Calculated properties

Ba<sub>4</sub>Ga<sub>2</sub>TiTeO<sub>12</sub> (No. 12) (ion: Mn4+) was studied in a hybrid's calculation of manganese's light (HSE06 ΔSCF on r²SCAN+U's structure, scaled to measurement), where its ²E → ⁴A₂ transition energy of Mn⁴⁺ equals 1.77 eV.